Formula, Symmetry, Case, Theory, Remark, Result, experiment
tetragonal zircon BiVO4, -, "Co substituting for Bi, substituted fraction x = 1/8", r2SCAN, -, lattice parameter a 7.192 Å; unit cell dimension c 6.473 Å; change in average atomic volume -2.558 %, -
Mg2VI6, P-1, "S substituting for I (next to 3 Mg), substituted fraction x = 1/24", r2SCAN+D3(BJ), -, "lattice parameter a 4.097 Å; b 8.327 Å; unit cell dimension c 9.259 Å; doped-site bond distance d_avg, averaged over the 3 nearest neighbours 2.404 Å; change in average atomic volume -1.741 %", -
PtZn2Al, P63/mmc, -, r2SCAN, -, lattice parameter a 4.220 Å; unit cell dimension c 8.012 Å, -
Ti3GaC, Cmmm, -, r2SCAN, -, lattice parameter a 5.797 Å; b 12.08 Å; unit cell dimension c 4.099 Å, -
zinc-blende BP, -, -, r2SCAN, -, lattice parameter a 4.537 Å, "a = 4.538 Å (zinc blende, single crystal, 100 K, single-crystal XRD)"
Y5Ge3O, P63/mcm, "N substituting for O, 1 in 4", r2SCAN, -, "lattice parameter a 8.436 Å; unit cell dimension c 6.308 Å; doped-site bond distance d_avg, averaged over the 6 nearest neighbours 2.454 Å; change in average atomic volume 0.402 %", -
Ba2H3I, P-3m1, -, HSE06, -, lattice parameter a 4.499 Å; unit cell dimension c 8.090 Å, "a = 4.519 Å (single crystal, single-crystal X-ray diffraction)"
Pt4PdCu7, P-3m1, -, r2SCAN, -, lattice parameter a 2.697 Å; unit cell dimension c 25.27 Å, -
CaCu2Sb2O4Se2, C2/m, "Ge substituting for Sb, substituted fraction x = 1/8", r2SCAN+D3(BJ), -, "lattice parameter a 5.268 Å; b 5.268 Å; unit cell dimension c 13.02 Å; doped-site bond distance d_avg, averaged over the 4 nearest neighbours 1.809 Å; change in average atomic volume -0.278 %", -
Nb2AlC MAX phase, P63/mmc, "W substituting for Al, substituted fraction x = 1/8", r2SCAN, -, "lattice parameter a 3.104 Å; unit cell dimension c 13.99 Å; doped-site bond distance d_avg, averaged over the 12 nearest neighbours 2.995 Å; change in average atomic volume 0.214 %", -
U3Fe2NiAl3, P-62m, "Cd substituting for Al, substituted fraction x = 1/9", PBEsol, doubtful, "lattice parameter a 6.583 Å; unit cell dimension c 3.906 Å; doped-site bond distance d_avg, averaged over the 12 nearest neighbours 2.904 Å; change in average atomic volume 1.184 %", -
CaLaIr, Pnma, "Hf substituting for Ca, 1 in 8", r2SCAN, -, "lattice parameter a 7.879 Å; b 4.523 Å; unit cell dimension c 9.062 Å; doped-site bond distance d_avg, averaged over the 13 nearest neighbours 3.456 Å; change in average atomic volume 0.119 %", -
MgNi2, Fd-3m, "Co substituting for Ni, substituted fraction x = 1/16", PBEsol, -, "lattice parameter a 6.728 Å; doped-site bond distance d_avg, averaged over the 6 nearest neighbours 2.357 Å; change in average atomic volume -0.036 %", -
SrAgO2, P4/mmm, "Mn substituting for Ag, substituted fraction x = 1/8", r2SCAN, -, "lattice parameter a 4.190 Å; unit cell dimension c 3.353 Å; doped-site bond distance d_avg, averaged over the 4 nearest neighbours 1.897 Å; change in average atomic volume -0.655 %", -
Ag2Cu5, I4/mmm, -, r2SCAN, -, lattice parameter a 2.786 Å; unit cell dimension c 23.70 Å; crystal density 9.632 g/cm^3; average distance from each atom to its closest neighbor 2.537 Å; minimum distance between any two atoms 2.467 Å, -
MgCd4Zn2Te7, Imm2, "Hg substituting for Zn (site 1 of 2), substituted fraction x = 1/4", r2SCAN, -, "lattice parameter a 4.552 Å; b 4.556 Å; unit cell dimension c 45.30 Å; doped-site bond distance d_avg, averaged over the 4 nearest neighbours 2.849 Å; change in average atomic volume 1.523 %", -